| compound | space group | system | method | remark | result | measured |
|---|---|---|---|---|---|---|
| NbPt3 | #139 | +2.4% (001) biaxial strain, out-of-plane dimension fixed | AM05 | - | mean Fermi velocity ⟨vF⟩ 4.269 10⁵ m/s | - |
| Fr2NiF6 | #225 | under biaxial strain of -0.75% in the (001) plane | HSE06 | - | theoretical minimum direct band gap 4.574 eV; directionally averaged hole effective mass (harmonic mean) 2.630 m₀ | - |
| cadmium metastannate | #155 | keeping the ZnSnO3 lattice | PBEsol | doubtful | average electronic part of the relative permittivity 4.625; polarization-averaged long-wavelength refractive index 2.151 | - |
| SnSi5CGe5 | #156 | - | r2SCAN | - | a-axis length 3.862 angstrom; lattice parameter c 19.09 angstrom; mass density 4.272 g/cm^3; average nearest-neighbor distance ⟨dNN⟩ 2.302 angstrom | - |
| ordered Al0.5Ga0.5SbN2 | #82 | - | revTPSS | - | DOS within ~0.2 eV of EF 0.298 states/eV per atom | - |
| RhCo6Al | #187 | - | vdW-DF2 | - | enthalpy of formation -0.09 eV per atom | - |
| Sb2O3 | Pccn | -0.75% uniaxial strain along [001] | HSE06@PBE | - | theoretical bandgap 2.79 eV | Sb2O3 (Pccn): optical gap = 3.32 eV (taking the transition as direct, at an unstated temperature, by diffuse reflectance, on a powder) |
| Mg2Fe3Al | #166 | - | PET-OMat-S (machine-learned potential) | - | bulk elastic modulus 90 GPa | - |
| ordered LaCuZn0.5Cd0.5 | #164 | - | PBEsol | without LO-TO splitting | maximum zone-center phonon frequency (no LO-TO splitting) 171 cm^-1 | - |
| Co4Ga3Sn | P4/mmm | -0.75% uniaxial strain along [100] | r2SCAN | - | DOS within ~0.2 eV of EF 0.519 states/eV per atom; strain energy Es 0.475 meV atom⁻¹; longitudinal stress in uniaxial tension (+) or compression (−) -1.573 GPa | - |
| Ti6In2O | #225 | - | SCAN | - | enthalpy of formation -0.88 eV per atom | - |
| HfNbCSi | #164 | - | PET-OMAD-S (machine-learned potential) | - | volume per atom 14.5 Å3/atom | - |
| Rh4NiCu5 | #156 | under biaxial strain of -0.5% in the (0001) plane | r2SCAN | - | DOS within ~0.2 eV of EF 0.811 states/eV per atom; spin polarization P close to the Fermi level -17.28 %; maximum local spin moment 0.819 Bohr magnetons; strain energy Es 0.784 meV atom⁻¹; average in-plane normal stress (+ tensile, − compressive) -2.147 GPa | - |
| calcium metavanadate | #12 | ε_[010] = -1%, uniaxial | PBEsol | - | strain energy Es 0.519 meV atom⁻¹; longitudinal stress in uniaxial tension (+) or compression (−) -1.401 GPa | - |
| Rh4CoNiAl6 | #12 | - | MACE-MPA-0 (machine-learned potential) | - | bulk elastic modulus 193 GPa | - |
| 87R-silicon carbide | - | under biaxial strain of +2.4% in the (11-20) plane | Tersoff (force field) | - | volume per atom 10.5 Å3/atom | unstrained SiC (R3m): volume = 10.36 Å³/atom (diffraction) |
| Ag2AlGaGeO6 | #5 | - | HSE06 | - | onset energy of strong light absorption (abs. coeff. 10/μm) 5.306 eV; R at 589 nm 10.24 %; 589 nm refractive index 1.941; optical constant k at λ = 589 nm 0.000; 193 nm refractive index 2.303; optical constant k at λ = 193 nm 1.060 | - |
| half-Heusler TiPtGe | - | - | PBEsol | - | volume per atom 17.3 Å3/atom | - |
| orthorhombic silicon diselenide | #72 | under biaxial strain of -3% in the (001) plane | LDA | without LO-TO splitting | maximum zone-center phonon frequency (no LO-TO splitting) 500 cm^-1 | unstrained SiSe2 (bulk chain structure of edge-sharing tetrahedra, Ibam): highest zone-centre phonon = 515 cm⁻¹ (Raman) |
| Zr3S3Se2Te | P3m1 | - | r2SCAN+D3(BJ) | - | a-axis length 3.750 angstrom; lattice parameter c 18.39 angstrom; mass density 4.860 g/cm^3; average nearest-neighbor distance ⟨dNN⟩ 2.641 angstrom; min. Se–1NN distance 2.654 angstrom; longest Se–X distance (X = first-shell neighbor) 2.700 angstrom | - |
| HfMoWN3 | #44 | at 7.5 GPa | r2SCAN | - | DOS within ~0.2 eV of EF 0.473 states/eV per atom | - |
| ZnFe2O4 | I41/amd | - | HSE06 | - | maximum local spin moment 4.205 Bohr magnetons | ZnFe2O4 (Fd-3m): ordered moment = 4 μB (for Fe, 4.2 K) |
| PdNb2Te6 | #12 | - | r2SCAN+rVV10 | - | min. Pd–1NN distance 2.622 angstrom; longest Pd–X distance (X = first-shell neighbor) 2.640 angstrom | - |
| Ni4Si | #129 | keeping the Pt4Si lattice | GAM | - | magnetic moment 0.25 μ_B/atom | - |